Computed values

RbAlSbH (R3m) was studied in PBEsol, where its E_form equals -0.33 eV/atom.
As measured, Bi2SeO5 (Aem2) has a formation enthalpy of -959.49 kJ/mol (298.15 K, solution reaction calorimetry). α-Bi2SeO5 (Aem2) was studied in r2SCAN+rVV10, where its E_form equals -1.26 eV/atom.
Within rVV10, W2MnS4Se2 (P3m1) (remark: not the ground state) is found to have an E_form of -0.68 eV/atom.
Within PET-OMat-S (machine-learned potential), intermetallic V5Sn (Cmmm) is found to have an E_form of -0.03 eV/atom.
Within PET-OMAD-S+D3(BJ) (machine-learned potential), CsKCa2P2 (cesium potassium calcium phosphide) (P4mm) is found to have an E_form of -0.85 eV/atom.
Within LDA, MoSeTe (Pm) (remark: doubtful: it includes the strain energy of another functional's geometry) is found to have an E_form of -0.50 eV/atom.
Within PET-OMat-S (machine-learned potential), Mg3ZnSe4 (magnesium zinc selenide) (R-3m) is found to have an E_form of -1.02 eV/atom.
Gd2Ni2Si5Ge (Amm2) was studied in PET-OMat-S (machine-learned potential), where its E_form equals -0.61 eV/atom.
HfTiSe4 (hafnium titanium selenide) (Pmn21) was studied in TPSS (remark: doubtful: it includes the strain energy of another functional's geometry), where its E_form equals -1.08 eV/atom.
Zr2WMo3N6 (P312) was studied in HSE06, where its E_form equals -0.71 eV/atom.
Within PET-OMAD-S (machine-learned potential), intermetallic NbTa3 (P4/mmm) is found to have an E_form of 0.00 eV/atom.
Within HSE06, intermetallic Nb3Mo3AlSn (R3) is found to have an E_form of -0.24 eV/atom.
Within MACE-MPA-0 (machine-learned potential), intermetallic Ta3Ir (Pm-3n) is found to have an E_form of -0.46 eV/atom.
Si2SSe3 (C2) was studied in r2SCAN, where its E_form equals -0.57 eV/atom.
intermetallic Nb2Pd (P4/nmm) was studied in PET-OMAD-S (machine-learned potential), where its E_form equals -0.23 eV/atom.
Within PBEsol, intermetallic ZnPdCuSn (I-4m2) is found to have an E_form of -0.24 eV/atom.
Within r2SCAN+SOC, Hf4AuC2P (P-6m2) is found to have an E_form of -1.04 eV/atom.
Measurements on IrSi (Pnma) find a formation enthalpy of -127.6 kJ/mol (powder, high-temperature mixing calorimetry). Within LAK, orthorhombic iridium monosilicide (remark: doubtful: it includes the strain energy of another functional's geometry) is found to have an E_form of -0.70 eV/atom.
Within WC, Y2Rh3Ge (yttrium rhodium germanide) (R-3m) (remark: doubtful: it includes the strain energy of another functional's geometry) is found to have an E_form of -0.91 eV/atom.
Within vdW-DF-cx, Ta2VC (tantalum vanadium carbide) (P63/mmc) is found to have an E_form of -0.24 eV/atom.
ScIn4GaN6 (C2/m) was studied in PBEsol, where its E_form equals -0.21 eV/atom.
Measurements on BiAsO4 (phase not stated) find a formation enthalpy of -795.21 kJ/mol (298.15 K). BiAsO4 (Pbcn) was studied in GAM (remark: doubtful: it includes the strain energy of another functional's geometry), where its E_form equals -1.23 eV/atom.
Within r2SCAN+rVV10, Ta3CuAl2 (P2/m) (remark: doubtful: it includes the strain energy of another functional's geometry) is found to have an E_form of -0.14 eV/atom.
Within PBEsol, Ca2Bi2O7 (P-1) is found to have an E_form of -1.63 eV/atom.
intermetallic ZrRuNiGa (F-43m) was studied in BEEF-vdW, where its E_form equals -0.50 eV/atom.
zinc germanate (Zn2GeO4) (Cmmm) was studied in r2SCAN-L, where its E_form equals -1.58 eV/atom.
Within PBEsol, monoclinic Ba2BiTaO6 is found to have an E_form of -2.66 eV/atom.
Ba2ZrSnO6 (Fm-3m) was studied in MS2 (remark: doubtful: it includes the strain energy of another functional's geometry), where its E_form equals -2.89 eV/atom.
Within MACE-MPA-0 (machine-learned potential), In2AlN2Sb (P3m1) is found to have an E_form of -0.17 eV/atom.
Cs2BaSrF6 (Fm-3m) was studied in PET-MAD-S 1.6 (machine-learned potential), where its E_form equals -3.65 eV/atom.
In experiments on Ge3N4 (phase not stated), the formation enthalpy is -61.9 kJ/mol (298 K). germanium nitride (Ge3N4) (P31c) was studied in PBEsol (remark: doubtful: two programs disagree under PBEsol), where its E_form equals -0.16 eV/atom.
Sr2Au3Ge (strontium gold germanide) (R-3m) was studied in PBEsol, where its E_form equals -0.58 eV/atom.